Calculated properties

crystal & symmetry & case & functional & remark & result & measured \\
\hline
NiCu3Ag2 & P-3m1, No. 164 & uniaxially strained by -1% along [0001] & r²SCAN & - & calculated bandgap energy 0.0 eV & - \\
BaSrAu2Ga2Sn4 & Amm2, No. 38 & - & HSE & doubtful & density of states within about 0.2 eV of the Fermi energy 0.270 states/eV per atom & - \\
Mg3Zn2Se5 & I-4m2 & - & r2SCAN+D3(BJ) & - & electron effective mass 0.18 mₑ & - \\
Li4HF3 & Pm-3m & - & TM & - & ΔHf -2.4 eV/atom & - \\
zincblende Si0.5Ge0.5 & - & +1.5% biaxial strain parallel to (111), zero out-of-plane strain & WC & - & calculated Eg^dir 1.143 eV & - \\
Cd4SSeTe2 & R3m, No. 160 & -0.5% biaxial strain parallel to (0001) & PET-MAD-S 1.6 (machine-learned potential) & - & average volume per atom 31 Å^3/atom & - \\
trigonal BaSi2 & P-3m1 & - & PET-OMat-S (machine-learned potential) & - & average volume per atom 26 Å^3/atom & volume 25.20 Å³/atom (diffraction) \\
MgScNO & P4/mmm, No. 123 & - & LAK & - & ΔHf -2.5 eV/atom & - \\
Ba2Cd2Au4ZnCu & C222, No. 21 & - & HSE & doubtful & density of states within about 0.2 eV of the Fermi energy 0.327 states/eV per atom & - \\
LiCuS & P6_3/mmc, No. 194 & - & r²SCAN & - & ΔHf -0.8 eV/atom & - \\
SrO2 & Immm, No. 71 & uniaxially strained by +2% along [100] & r²SCAN & - & wavenumber of the lowest-lying optical phonon at the Brillouin zone centre (negative if imaginary) 177.1 cm^-1 & - \\
Au3VSe4 & P-43m, No. 215 & +1.5% biaxial strain parallel to (110) & WC & - & average volume per atom 27 Å^3/atom & - \\
SrCaAl4O8 & F-43m & - & r2SCAN+D3(BJ)-ATM & - & εs 10 & - \\
ZnMnF6 & R-3, No. 148 & - & r2SCAN+rVV10 & - & highest spin moment of any atom 2.574 μB & - \\
La4Y4BiSb3 & I4mm, No. 107 & - & r²SCAN & - & ΔHf -1.0 eV/atom & - \\
α-LaS2 & P21/c & - & PET-OMat-S (machine-learned potential) & - & directionally averaged lattice thermal conductivity κL at 300 K 2.538 W m-1 K-1; κl,avg (300 K, no isotope scattering) 2.545 W m-1 K-1 & - \\